## zircon-type scandium orthophosphate(110), 9.3 Å thick layer
DFT (PBEsol) results
ionization energy: 7.86 eV

## rhombohedral BiSbSe2Te (R3m), two-dimensional (2D) nanosheet, 2-layer slab
HSE06@PBE results
calculated band gap: 0.68 eV
experiment: bulk BiSbSe2Te (tetradymite solid solution, R-3m): band gap = 0.3 eV (77 K, scanning tunneling spectroscopy)

## fcc cesium(110), 8.1 Å thick layer
DFT (PBEsol) results
nearest-neighbor distance averaged over all atoms: 5.365 Å
height difference between the highest and lowest nuclei in the film: 5.363 Å
closest atom–atom distance: 5.363 Å

## triclinic LaScTa2O8 (P1), nitrogen replacing oxygen (N(O)) (site 3 of 8), 1 of 16 replaced
DFT (PBE) results
total magnetization of the cell: 1 μB
maximum local spin moment: 0.801 μB